Relaxed structures from a DFT study of Rh on Hf's site in HfO2 (Pca21)

They can include metastable forms and reference structures, such as a clean host or a free molecule. Learned potentials proposed many of the starting structures, and made any amorphous part.

A periodic cell (Hf31O64Rh, charge -3), relaxed in HSE06:
96
Lattice="10.4923 0 0 5.2462 -10.0601 0 5.2462 0 -10.1175" pbc="T T T"
Hf 13.265 -6.202 -10.113
Hf 18.554 -6.207 -10.106
Hf 10.642 -3.86 -10.114
Hf 15.911 -3.85 -10.09
Hf 8.024 -1.153 -10.086
Hf 13.298 -1.166 -10.08
O 14.519 -9.886 -8.877
O 11.835 -0.228 -8.884
O 19.65 -9.945 -8.818
O 11.878 -5.246 -8.842
O 17.125 -5.24 -8.832
O 14.509 -4.861 -8.847
O 9.254 -4.825 -8.844
O 6.717 -0.306 -8.742
O 16.433 -7.913 -8.329
O 8.552 -7.176 -8.29
O 13.806 -7.223 -8.337
O 5.93 -2.882 -8.282
O 11.195 -2.884 -8.29
O 8.599 -2.215 -8.274
O 13.834 -2.241 -8.313
O 11.191 -7.905 -7.884
Hf 18.228 -8.926 -7.67
Hf 12.875 -8.904 -7.595
Hf 15.558 -6.225 -7.603
Hf 7.681 -3.875 -7.57
Hf 12.933 -3.877 -7.575
Hf 10.307 -1.183 -7.607
Hf 5.086 -1.096 -7.648
Hf 10.285 -6.233 -7.537
O 14.341 -9.891 -6.359
O 11.741 -0.218 -6.367
O 9.106 -9.843 -6.317
O 6.417 -5.224 -6.302
O 11.696 -5.23 -6.289
O 9.036 -4.851 -6.281
O 14.319 -4.841 -6.319
O 6.459 -0.209 -6.273
O 7.194 -7.896 -5.895
O 15.014 -7.21 -5.836
O 7.167 -2.851 -5.77
O 12.415 -2.868 -5.761
O 4.537 -2.156 -5.775
O 9.8 -2.17 -5.766
O 9.781 -7.148 -5.662
O 12.488 -7.951 -5.603
Hf 10.673 -8.865 -5.066
Hf 15.944 -8.881 -5.136
Hf 8.044 -1.153 -5.066
Hf 13.306 -1.163 -5.07
Hf 7.977 -6.257 -4.995
Hf 13.302 -6.203 -5.035
Hf 10.654 -3.855 -5.027
Hf 5.418 -3.833 -5.041
O 9.277 -9.873 -3.808
O 14.532 -9.821 -3.84
O 11.922 -5.21 -3.77
O 6.71 -5.105 -3.787
O 14.555 -4.855 -3.785
O 9.302 -4.833 -3.76
O 6.658 -0.188 -3.78
O 11.872 -0.141 -3.842
O 6.103 -7.666 -3.58
O 8.584 -2.154 -3.274
O 11.182 -7.897 -3.204
O 8.598 -7.201 -3.212
O 13.837 -7.184 -3.229
O 5.944 -2.817 -3.234
O 11.198 -2.841 -3.232
O 3.317 -2.163 -3.25
Hf 7.635 -8.88 -2.515
Hf 12.946 -8.879 -2.542
Hf 5.092 -6.26 -2.49
Hf 10.32 -6.199 -2.512
Hf 7.712 -3.814 -2.507
Hf 12.943 -3.837 -2.498
Hf 5.065 -1.139 -2.52
Hf 10.318 -1.11 -2.511
O 14.214 -9.961 -1.325
O 9.098 -9.82 -1.274
O 6.459 -5.193 -1.266
O 11.705 -5.225 -1.252
O 3.843 -4.786 -1.262
O 9.075 -4.835 -1.25
O 1.373 -0.416 -1.311
O 6.436 -0.179 -1.273
Rh 5.433 -8.839 -0.934
O 7.178 -7.835 -0.794
O 12.418 -7.898 -0.711
O 9.795 -7.17 -0.696
O 4.509 -7.083 -0.721
O 7.15 -2.86 -0.7
O 9.789 -2.19 -0.73
O 4.543 -2.15 -0.709
O 1.947 -2.925 -0.647
Hf 10.645 -8.89 -0.02

A periodic cell (Hf31O64Rh, charge -4, net moment 1 μB), relaxed in HSE06 with forces of up to 0.11 eV/Å left:
96
Lattice="10.4923 0 0 5.2462 -10.0601 0 5.2462 0 -10.1175" pbc="T T T"
Hf 15.85 -8.904 -10.116
Hf 13.273 -1.169 -10.108
Hf 18.714 -6.326 -10.049
Rh 10.47 -7.816 -9.762
O 14.472 -9.895 -8.867
O 17.147 -5.283 -8.898
O 11.92 -5.158 -8.861
O 14.522 -4.875 -8.876
O 11.806 -0.251 -8.87
O 19.607 -9.916 -8.814
O 9.236 -4.779 -8.844
O 6.679 -0.303 -8.77
O 16.382 -7.965 -8.265
O 13.761 -7.233 -8.34
O 5.93 -2.903 -8.296
O 11.197 -2.864 -8.311
O 8.576 -2.2 -8.288
O 13.845 -2.222 -8.325
O 8.456 -7.141 -8.093
O 11.161 -7.982 -7.841
Hf 5.075 -1.1 -7.661
Hf 12.906 -8.952 -7.587
Hf 18.173 -8.96 -7.611
Hf 10.303 -6.202 -7.584
Hf 15.572 -6.226 -7.642
Hf 7.675 -3.88 -7.619
Hf 12.958 -3.849 -7.599
Hf 10.285 -1.2 -7.61
O 6.451 -5.235 -6.361
O 14.355 -4.827 -6.369
O 11.722 -0.224 -6.359
O 9.108 -9.854 -6.302
O 14.334 -9.894 -6.332
O 11.712 -5.212 -6.346
O 9.077 -4.835 -6.317
O 6.464 -0.243 -6.264
O 15.055 -7.196 -5.857
O 7.188 -7.931 -5.775
O 7.187 -2.871 -5.778
O 12.427 -2.868 -5.771
O 4.547 -2.171 -5.805
O 9.811 -2.174 -5.775
O 12.482 -7.951 -5.694
O 9.843 -7.146 -5.651
Hf 15.914 -8.898 -5.101
Hf 8.055 -6.249 -5.068
Hf 13.285 -6.196 -5.141
Hf 5.439 -3.837 -5.101
Hf 10.724 -8.876 -5.03
Hf 10.666 -3.859 -5.046
Hf 8.049 -1.165 -5.017
Hf 13.32 -1.177 -5.05
O 11.912 -0.171 -3.864
O 9.323 -9.897 -3.793
O 14.59 -9.877 -3.81
O 6.687 -5.191 -3.845
O 11.922 -5.217 -3.832
O 9.293 -4.853 -3.792
O 14.534 -4.819 -3.833
O 6.724 -0.16 -3.743
O 13.812 -7.196 -3.481
O 5.976 -7.849 -3.375
O 8.579 -7.227 -3.264
O 5.952 -2.837 -3.284
O 8.598 -2.232 -3.298
O 11.225 -7.897 -3.169
O 11.207 -2.872 -3.241
O 3.329 -2.18 -3.247
Hf 5.04 -6.22 -2.617
Hf 7.632 -8.911 -2.506
Hf 10.302 -6.225 -2.529
Hf 7.696 -3.865 -2.544
Hf 12.934 -3.873 -2.513
Hf 10.33 -1.153 -2.464
Hf 5.104 -1.149 -2.514
Hf 13.065 -8.759 -2.397
O 1.365 -0.378 -1.379
O 8.924 -0.058 -1.386
O 9.091 -9.841 -1.267
O 14.634 -7.472 -1.31
O 6.407 -5.209 -1.319
O 11.675 -5.219 -1.327
O 3.862 -4.88 -1.265
O 9.029 -4.871 -1.279
O 6.404 -0.164 -1.24
O 7.157 -7.821 -0.87
O 7.131 -2.864 -0.752
O 9.776 -7.183 -0.703
O 1.951 -2.941 -0.672
O 4.526 -2.175 -0.729
O 9.793 -2.247 -0.71
O 12.349 -7.916 -0.577
Hf 7.957 -6.244 -0.017
Hf 5.396 -3.872 -0.016
Hf 10.669 -3.916 -0.005
Hf 2.722 -1.147 -0.022

A periodic cell (Hf31O64Rh, charge -5), relaxed in HSE06:
96
Lattice="10.4923 0 0 5.2462 -10.0601 0 5.2462 0 -10.1175" pbc="T T T"
Hf 15.884 -3.889 -10.093
Hf 10.616 -3.784 -10.08
Hf 13.308 -1.12 -10.111
Hf 13.157 -6.322 -9.943
Rh 11.337 -7.961 -9.597
O 14.478 -9.886 -8.901
O 9.279 -4.855 -8.857
O 11.823 -0.205 -8.9
O 19.634 -9.93 -8.825
O 17.138 -5.243 -8.841
O 11.92 -5.075 -8.803
O 14.527 -4.867 -8.822
O 6.681 -0.45 -8.73
O 16.42 -7.923 -8.296
O 8.536 -7.16 -8.258
O 11.223 -2.822 -8.263
O 8.621 -2.242 -8.334
O 13.849 -2.222 -8.315
O 5.916 -2.935 -8.248
O 13.833 -7.144 -8.09
Hf 18.231 -8.928 -7.659
Hf 12.848 -8.907 -7.63
O 10.942 -8.205 -7.603
Hf 10.365 -6.269 -7.597
Hf 15.6 -6.205 -7.569
Hf 7.698 -3.868 -7.595
Hf 12.984 -3.847 -7.551
Hf 10.289 -1.166 -7.627
Hf 5.082 -1.119 -7.641
O 14.362 -9.894 -6.377
O 11.762 -0.239 -6.4
O 9.107 -9.872 -6.317
O 11.745 -5.26 -6.3
O 6.488 -5.236 -6.293
O 9.111 -4.831 -6.331
O 14.378 -4.819 -6.288
O 6.498 -0.271 -6.251
O 7.218 -7.917 -5.828
O 15.099 -7.177 -5.76
O 7.204 -2.887 -5.765
O 4.556 -2.19 -5.767
O 9.819 -2.178 -5.781
O 9.827 -7.107 -5.661
O 12.433 -2.889 -5.732
O 12.525 -7.954 -5.61
Hf 15.926 -8.924 -5.163
Hf 10.709 -8.85 -5.119
Hf 8.058 -6.22 -5.055
Hf 8.063 -1.172 -5.052
Hf 13.325 -1.18 -5.076
Hf 13.352 -6.214 -5.022
Hf 5.445 -3.867 -5.019
Hf 10.675 -3.879 -5.042
O 14.56 -9.879 -3.858
O 11.895 -0.2 -3.894
O 9.308 -9.888 -3.839
O 6.741 -5.186 -3.764
O 11.939 -5.215 -3.778
O 9.317 -4.858 -3.781
O 14.592 -4.869 -3.75
O 6.686 -0.172 -3.771
O 5.934 -7.902 -3.462
O 8.608 -7.242 -3.312
O 13.837 -7.198 -3.255
O 5.951 -2.81 -3.261
O 8.583 -2.208 -3.282
O 11.172 -7.89 -3.213
O 11.186 -2.866 -3.226
O 3.318 -2.172 -3.246
Hf 7.619 -8.899 -2.587
Hf 12.954 -8.858 -2.515
Hf 10.265 -6.225 -2.49
Hf 12.949 -3.863 -2.503
Hf 7.698 -3.844 -2.464
Hf 5.075 -1.134 -2.541
Hf 10.322 -1.134 -2.483
Hf 5.171 -6.347 -2.395
O 14.172 -10.046 -1.416
O 1.344 -0.295 -1.39
O 9.064 -9.778 -1.301
O 6.98 -7.485 -1.279
O 11.684 -5.245 -1.256
O 9.06 -4.83 -1.254
O 6.385 -0.153 -1.274
O 6.351 -5.045 -1.241
O 3.8 -4.779 -1.228
O 4.347 -7.234 -0.844
O 12.338 -7.891 -0.704
O 9.703 -7.198 -0.659
O 1.909 -2.897 -0.675
O 7.133 -2.785 -0.717
O 9.799 -2.197 -0.702
O 4.51 -2.107 -0.736
Hf 10.615 -8.892 -0.018
Hf 13.331 -6.226 -0.007
Hf 2.706 -1.103 -0.044

A periodic cell (Hf31O64Rh, charge +4, net moment 3 μB), relaxed in HSE06 with forces of up to 0.15 eV/Å left:
96
Lattice="10.4923 0 0 5.2462 -10.0601 0 5.2462 0 -10.1175" pbc="T T T"
Hf 15.959 -8.885 -10.105
Hf 13.319 -6.134 -10.077
Hf 10.641 -3.936 -10.11
Hf 8.164 -1.244 -10.108
Hf 18.323 -6.164 -10.034
Hf 13.193 -1.34 -9.981
Rh 11.121 -9.063 -9.79
O 20.149 -10.038 -9.132
O 14.486 -4.796 -8.854
O 14.681 -9.885 -8.794
O 11.848 -5.242 -8.83
O 17.082 -5.139 -8.842
O 9.222 -4.842 -8.847
O 12.065 -0.06 -8.813
O 6.917 -0.182 -8.741
O 8.649 -7.27 -8.462
O 16.496 -7.753 -8.392
O 5.98 -2.812 -8.351
O 11.264 -2.79 -8.415
O 13.819 -7.16 -8.295
O 8.639 -2.185 -8.314
O 13.845 -2.168 -8.259
O 11.234 -7.948 -8.217
Hf 10.277 -6.183 -7.582
Hf 15.541 -6.152 -7.562
Hf 12.913 -3.867 -7.561
Hf 7.703 -3.823 -7.567
Hf 18.135 -8.75 -7.477
Hf 5.147 -1.206 -7.521
Hf 10.368 -1.198 -7.512
Hf 13.095 -8.824 -7.427
O 9.071 -9.872 -6.45
O 6.46 -5.199 -6.319
O 11.691 -5.226 -6.317
O 9.085 -4.843 -6.324
O 14.323 -4.812 -6.311
O 6.476 -0.167 -6.316
O 11.682 -0.135 -6.271
O 14.344 -9.896 -6.211
O 9.681 -7.238 -5.868
O 14.977 -7.231 -5.819
O 7.127 -2.826 -5.809
O 12.358 -2.833 -5.818
O 9.763 -2.195 -5.764
O 4.525 -2.135 -5.755
O 12.381 -7.881 -5.712
O 7.074 -7.844 -5.741
Hf 10.595 -8.898 -5.131
Hf 13.26 -6.169 -5.052
Hf 5.404 -3.824 -5.066
Hf 13.259 -1.167 -5.077
Hf 15.855 -8.878 -4.964
Hf 8.028 -6.181 -5.035
Hf 10.65 -3.879 -5.049
Hf 8.021 -1.201 -5.005
O 9.219 -9.847 -3.839
O 6.611 -5.213 -3.804
O 11.899 -5.213 -3.765
O 9.256 -4.854 -3.788
O 14.51 -4.798 -3.797
O 6.563 -0.195 -3.825
O 11.883 -0.204 -3.751
O 14.474 -9.897 -3.654
O 11.105 -7.843 -3.345
O 13.859 -7.197 -3.296
O 5.969 -2.86 -3.253
O 11.224 -2.878 -3.255
O 3.321 -2.168 -3.263
O 5.963 -7.891 -3.192
O 8.52 -7.186 -3.215
O 8.598 -2.21 -3.248
Hf 12.758 -8.785 -2.672
Hf 5.099 -6.15 -2.658
Hf 5.065 -1.179 -2.567
Hf 10.379 -1.245 -2.557
Hf 7.713 -8.912 -2.536
Hf 10.284 -6.187 -2.494
Hf 7.69 -3.861 -2.537
Hf 12.958 -3.873 -2.506
O 9.128 -9.895 -1.258
O 14.413 -9.091 -1.317
O 9.071 -4.801 -1.252
O 6.592 -0.203 -1.267
O 6.426 -5.353 -1.244
O 3.82 -5.134 -1.242
O 11.631 -5.144 -1.24
O 1.189 -0.182 -1.182
O 12.31 -7.764 -0.87
O 15.023 -8.088 -0.792
O 4.546 -2.274 -0.798
O 9.702 -2.03 -0.767
O 9.698 -7.229 -0.72
O 7.16 -2.969 -0.698
O 1.907 -2.837 -0.735
O 7.153 -7.977 -0.551
Hf 10.624 -3.767 -0.007

A periodic cell (Hf31O64Rh, charge +5), relaxed in DD-RSH-CAM with forces of up to 0.12 eV/Å left:
96
Lattice="10.4923 0 0 5.2462 -10.0601 0 5.2462 0 -10.1175" pbc="T T T"
Hf 15.975 -8.864 -10.053
Hf 13.354 -6.175 -10.075
Hf 13.171 -1.352 -10.059
Hf 18.427 -6.171 -10.024
Hf 8.214 -1.323 -9.978
Rh 10.773 -8.656 -9.853
O 6.791 -0.052 -9.055
O 20.139 -9.761 -8.983
O 14.513 -4.845 -8.873
O 14.71 -9.954 -8.812
O 11.89 -5.25 -8.829
O 17.118 -5.164 -8.836
O 9.253 -4.818 -8.839
O 12.122 -0.083 -8.78
O 13.869 -7.234 -8.351
O 6.052 -2.784 -8.401
O 11.306 -2.788 -8.447
O 13.907 -2.163 -8.353
O 11.267 -7.862 -8.267
O 16.488 -7.801 -8.346
O 8.583 -7.177 -8.276
O 8.678 -2.189 -8.211
Hf 13.095 -8.918 -7.57
Hf 12.949 -3.856 -7.575
Hf 15.564 -6.17 -7.54
Hf 10.282 -6.125 -7.536
Hf 7.694 -3.851 -7.54
Hf 5.134 -1.23 -7.541
Hf 10.447 -1.215 -7.462
Hf 18.149 -8.75 -7.42
O 9.094 -9.887 -6.421
O 6.506 -0.174 -6.419
O 14.36 -9.889 -6.283
O 6.466 -5.191 -6.312
O 11.716 -5.195 -6.318
O 9.103 -4.828 -6.315
O 14.32 -4.848 -6.325
O 11.696 -0.122 -6.184
O 12.358 -2.784 -5.888
O 12.41 -7.891 -5.827
O 9.737 -7.222 -5.829
O 15.022 -7.222 -5.784
O 7.115 -2.829 -5.812
O 4.519 -2.166 -5.818
O 7.104 -7.854 -5.675
O 9.794 -2.178 -5.728
Hf 10.669 -8.889 -5.137
Hf 13.277 -6.218 -5.058
Hf 10.681 -3.878 -5.054
Hf 8.025 -1.179 -5.07
Hf 8.052 -6.176 -5.046
Hf 5.398 -3.833 -5.04
Hf 13.276 -1.173 -5.039
Hf 15.847 -8.867 -4.93
O 9.269 -9.852 -3.841
O 6.63 -5.239 -3.795
O 11.929 -5.235 -3.773
O 9.288 -4.862 -3.794
O 14.527 -4.857 -3.802
O 6.608 -0.199 -3.839
O 14.485 -9.927 -3.736
O 11.915 -0.236 -3.573
O 11.199 -7.862 -3.341
O 13.899 -7.259 -3.274
O 8.606 -7.179 -3.274
O 11.254 -2.913 -3.307
O 8.579 -2.251 -3.307
O 3.375 -2.232 -3.339
O 5.976 -2.883 -3.249
O 6.003 -7.899 -3.139
Hf 7.828 -8.85 -2.593
Hf 12.825 -8.834 -2.614
Hf 5.103 -6.17 -2.608
Hf 10.261 -1.37 -2.63
Hf 10.349 -6.18 -2.52
Hf 7.7 -3.915 -2.549
Hf 12.986 -3.875 -2.52
Hf 5.049 -1.214 -2.542
O 8.919 -10.03 -1.283
O 3.842 -5.017 -1.254
O 9.109 -4.862 -1.262
O 14.193 -9.856 -1.204
O 15.519 -9.703 -1.224
O 6.492 -5.375 -1.246
O 11.694 -5.153 -1.231
O 6.435 -0.189 -1.243
O 12.405 -7.813 -0.803
O 9.677 -7.327 -0.808
O 7.159 -2.97 -0.757
O 1.849 -2.703 -0.835
O 4.551 -2.309 -0.78
O 9.727 -2.133 -0.785
O 7.083 -8.137 -0.597
O 4.676 -7.283 -0.416
Hf 5.432 -3.961 -0.002
Hf 10.661 -3.803 -0.01

A periodic cell (Hf31O64Rh, charge +5), relaxed in DD-RSH-CAM with forces of up to 0.23 eV/Å left:
96
Lattice="10.4923 0 0 5.2462 -10.0601 0 5.2462 0 -10.1175" pbc="T T T"
Hf 15.967 -8.86 -10.052
Hf 13.374 -6.113 -10.088
Hf 13.119 -1.397 -10.081
Hf 18.433 -6.17 -10.034
Hf 8.182 -1.318 -9.967
Rh 10.879 -8.73 -9.838
O 6.756 -0.066 -8.991
O 14.508 -4.827 -8.863
O 14.682 -9.936 -8.804
O 19.987 -9.576 -8.796
O 11.87 -5.251 -8.832
O 17.111 -5.165 -8.833
O 9.241 -4.784 -8.843
O 12.063 -0.11 -8.799
O 11.322 -2.785 -8.467
O 13.81 -7.249 -8.377
O 6.054 -2.775 -8.404
O 16.492 -7.807 -8.345
O 8.601 -7.131 -8.254
O 13.902 -2.13 -8.345
O 11.319 -7.813 -8.236
O 8.673 -2.18 -8.207
Hf 12.949 -3.849 -7.567
Hf 13.137 -8.946 -7.513
Hf 18.183 -8.785 -7.488
Hf 15.565 -6.174 -7.544
Hf 10.259 -6.054 -7.516
Hf 7.681 -3.844 -7.542
Hf 5.131 -1.235 -7.525
Hf 10.456 -1.215 -7.486
O 9.13 -9.869 -6.396
O 6.521 -0.173 -6.399
O 14.394 -9.909 -6.265
O 6.458 -5.2 -6.32
O 11.724 -5.178 -6.309
O 14.322 -4.857 -6.323
O 9.09 -4.813 -6.307
O 11.728 -0.133 -6.221
O 12.369 -2.788 -5.883
O 12.442 -7.911 -5.791
O 9.787 -7.202 -5.825
O 15.025 -7.242 -5.814
O 7.111 -2.833 -5.807
O 4.524 -2.178 -5.823
O 7.144 -7.877 -5.715
O 9.803 -2.184 -5.738
Hf 10.697 -8.876 -5.103
Hf 8.056 -6.197 -5.052
Hf 8.036 -1.194 -5.055
Hf 13.281 -1.176 -5.055
Hf 15.88 -8.881 -4.953
Hf 13.285 -6.225 -5.048
Hf 5.401 -3.851 -5.036
Hf 10.679 -3.864 -5.034
O 9.284 -9.869 -3.837
O 6.642 -5.238 -3.806
O 11.937 -5.237 -3.77
O 9.297 -4.868 -3.796
O 14.529 -4.872 -3.801
O 6.621 -0.215 -3.823
O 14.492 -9.924 -3.725
O 11.912 -0.243 -3.626
O 11.221 -7.879 -3.303
O 13.899 -7.267 -3.264
O 8.64 -7.19 -3.3
O 5.966 -2.883 -3.251
O 11.252 -2.91 -3.289
O 8.576 -2.255 -3.304
O 3.374 -2.232 -3.342
O 6.039 -7.877 -3.219
Hf 7.824 -8.863 -2.675
Hf 12.871 -8.878 -2.583
Hf 5.095 -6.205 -2.613
Hf 7.706 -3.928 -2.572
Hf 10.247 -1.356 -2.593
Hf 10.365 -6.193 -2.526
Hf 12.982 -3.872 -2.519
Hf 5.048 -1.223 -2.542
O 8.819 -9.983 -1.264
O 9.116 -4.85 -1.275
O 15.553 -9.797 -1.226
O 6.484 -5.404 -1.243
O 11.708 -5.16 -1.232
O 3.851 -4.979 -1.25
O 6.393 -0.189 -1.243
O 14.152 -9.918 -1.127
O 12.43 -7.832 -0.774
O 9.703 -7.29 -0.778
O 7.12 -2.998 -0.793
O 12.326 -2.696 -0.835
O 4.535 -2.271 -0.763
O 9.675 -2.194 -0.769
O 7.088 -7.992 -0.728
O 4.579 -7.316 -0.576
Hf 5.413 -3.953 -0.02
Hf 10.665 -3.805 -0.016

A periodic cell (Hf31O64Rh, charge +4, net moment 1 μB), relaxed in DD-RSH-CAM with forces of up to 0.22 eV/Å left:
96
Lattice="10.4923 0 0 5.2462 -10.0601 0 5.2462 0 -10.1175" pbc="T T T"
Hf 13.378 -6.115 -10.067
Hf 10.692 -3.92 -10.105
Hf 15.965 -8.845 -10.041
Hf 18.448 -6.159 -10.029
Hf 8.169 -1.327 -9.962
Hf 13.232 -1.277 -10.043
Rh 10.802 -8.788 -9.784
O 6.711 -0.106 -8.976
O 19.879 -9.799 -8.889
O 14.531 -4.84 -8.858
O 14.643 -9.922 -8.833
O 11.903 -5.242 -8.825
O 17.128 -5.163 -8.823
O 9.264 -4.807 -8.844
O 12 -0.146 -8.792
O 13.869 -7.243 -8.373
O 6.048 -2.769 -8.391
O 11.266 -2.837 -8.373
O 16.518 -7.819 -8.348
O 8.6 -7.155 -8.273
O 13.882 -2.175 -8.332
O 11.261 -7.875 -8.249
O 8.66 -2.175 -8.198
Hf 12.954 -3.852 -7.553
Hf 5.103 -1.166 -7.589
Hf 13.089 -8.908 -7.539
Hf 18.241 -8.83 -7.528
Hf 15.589 -6.188 -7.541
Hf 10.287 -6.119 -7.534
Hf 7.689 -3.846 -7.531
Hf 10.436 -1.19 -7.5
O 6.51 -0.175 -6.401
O 9.116 -9.881 -6.339
O 14.385 -9.888 -6.309
O 6.46 -5.195 -6.306
O 11.722 -5.202 -6.306
O 14.331 -4.864 -6.325
O 9.1 -4.832 -6.315
O 11.741 -0.155 -6.232
O 12.437 -7.901 -5.799
O 9.783 -7.208 -5.814
O 15.032 -7.233 -5.803
O 7.14 -2.847 -5.783
O 12.393 -2.822 -5.835
O 4.533 -2.171 -5.826
O 7.165 -7.881 -5.743
O 9.812 -2.167 -5.73
Hf 10.682 -8.888 -5.108
Hf 8.051 -6.194 -5.057
Hf 13.289 -6.214 -5.053
Hf 8.036 -1.17 -5.083
Hf 15.903 -8.878 -4.993
Hf 10.679 -3.865 -5.046
Hf 5.405 -3.822 -5.042
Hf 13.3 -1.192 -5.047
O 9.29 -9.86 -3.803
O 14.503 -9.905 -3.787
O 6.65 -5.219 -3.786
O 11.934 -5.237 -3.771
O 9.296 -4.854 -3.791
O 14.536 -4.857 -3.806
O 6.626 -0.205 -3.83
O 11.913 -0.232 -3.635
O 11.213 -7.86 -3.318
O 8.628 -7.181 -3.294
O 13.895 -7.24 -3.258
O 11.246 -2.911 -3.284
O 3.378 -2.226 -3.314
O 8.565 -2.235 -3.315
O 6.033 -7.86 -3.235
O 5.962 -2.872 -3.226
Hf 7.81 -8.854 -2.669
Hf 12.859 -8.851 -2.61
Hf 5.102 -6.179 -2.612
Hf 10.24 -1.34 -2.63
Hf 10.352 -6.18 -2.53
Hf 7.707 -3.891 -2.538
Hf 12.981 -3.876 -2.525
Hf 5.053 -1.212 -2.522
O 8.762 -9.991 -1.26
O 14.168 -9.954 -1.283
O 3.856 -4.965 -1.252
O 9.112 -4.847 -1.264
O 6.388 -0.144 -1.252
O 15.563 -9.789 -1.248
O 6.485 -5.381 -1.226
O 11.703 -5.169 -1.23
O 12.452 -7.83 -0.776
O 9.693 -7.301 -0.792
O 1.869 -2.736 -0.818
O 9.732 -2.184 -0.786
O 7.041 -8.005 -0.684
O 7.157 -2.929 -0.74
O 4.556 -2.241 -0.728
O 4.553 -7.338 -0.562
Hf 10.671 -3.799 -0.003

A periodic cell (Hf31O64Rh, charge +3, net moment 2 μB), relaxed in DD-RSH-CAM with forces of up to 0.18 eV/Å left:
96
Lattice="10.4923 0 0 5.2462 -10.0601 0 5.2462 0 -10.1175" pbc="T T T"
Hf 15.959 -8.864 -10.056
Hf 13.313 -6.226 -10.101
Hf 10.694 -3.919 -10.097
Hf 15.889 -3.815 -10.107
Hf 18.443 -6.167 -10.024
Hf 8.177 -1.321 -9.976
Hf 13.238 -1.268 -10.047
Rh 10.806 -8.752 -9.815
O 6.705 -0.099 -9.019
O 19.864 -9.783 -8.882
O 14.53 -4.855 -8.859
O 14.641 -9.924 -8.833
O 11.908 -5.253 -8.839
O 17.132 -5.162 -8.827
O 9.274 -4.823 -8.845
O 11.991 -0.159 -8.788
O 16.52 -7.823 -8.366
O 6.039 -2.772 -8.383
O 11.27 -2.842 -8.362
O 13.881 -7.235 -8.346
O 8.59 -7.148 -8.257
O 13.887 -2.183 -8.341
O 11.255 -7.887 -8.201
O 8.665 -2.183 -8.214
Hf 13.058 -8.9 -7.567
Hf 15.584 -6.189 -7.555
Hf 12.964 -3.868 -7.57
Hf 5.095 -1.154 -7.6
Hf 18.242 -8.837 -7.539
Hf 10.305 -6.153 -7.537
Hf 7.695 -3.849 -7.532
Hf 10.431 -1.189 -7.498
O 6.506 -0.182 -6.408
O 9.108 -9.879 -6.332
O 14.375 -9.884 -6.32
O 6.463 -5.189 -6.31
O 11.731 -5.209 -6.314
O 14.334 -4.86 -6.322
O 9.102 -4.834 -6.314
O 11.737 -0.16 -6.218
O 7.161 -7.87 -5.771
O 12.444 -7.909 -5.785
O 9.786 -7.198 -5.787
O 15.038 -7.224 -5.797
O 7.145 -2.844 -5.789
O 12.401 -2.822 -5.834
O 4.533 -2.158 -5.825
O 9.811 -2.17 -5.734
Hf 10.67 -8.895 -5.103
Hf 8.046 -6.196 -5.06
Hf 13.295 -6.216 -5.054
Hf 10.686 -3.871 -5.058
Hf 8.036 -1.161 -5.088
Hf 15.912 -8.867 -4.992
Hf 5.406 -3.813 -5.044
Hf 13.297 -1.173 -5.021
O 9.288 -9.851 -3.791
O 14.505 -9.901 -3.795
O 6.653 -5.215 -3.79
O 11.936 -5.235 -3.773
O 14.543 -4.856 -3.801
O 9.296 -4.849 -3.792
O 6.629 -0.196 -3.837
O 11.921 -0.216 -3.586
O 11.209 -7.86 -3.309
O 6.017 -7.846 -3.27
O 8.608 -7.178 -3.274
O 13.889 -7.234 -3.255
O 11.248 -2.907 -3.296
O 3.377 -2.231 -3.311
O 8.566 -2.228 -3.317
O 5.963 -2.864 -3.24
Hf 12.862 -8.845 -2.612
Hf 5.113 -6.173 -2.61
Hf 10.245 -1.336 -2.635
Hf 7.77 -8.799 -2.547
Hf 10.342 -6.178 -2.528
Hf 7.697 -3.885 -2.527
Hf 12.976 -3.876 -2.518
Hf 5.045 -1.192 -2.521
O 8.863 -10.036 -1.276
O 14.183 -9.953 -1.292
O 15.577 -9.775 -1.262
O 3.829 -4.989 -1.252
O 9.07 -4.887 -1.26
O 6.417 -0.154 -1.253
O 6.447 -5.305 -1.246
O 11.681 -5.165 -1.228
O 12.467 -7.843 -0.774
O 9.734 -7.307 -0.801
O 1.864 -2.733 -0.819
O 9.733 -2.192 -0.794
O 7.107 -7.983 -0.673
O 7.16 -2.902 -0.737
O 4.551 -2.27 -0.737
O 4.571 -7.356 -0.526
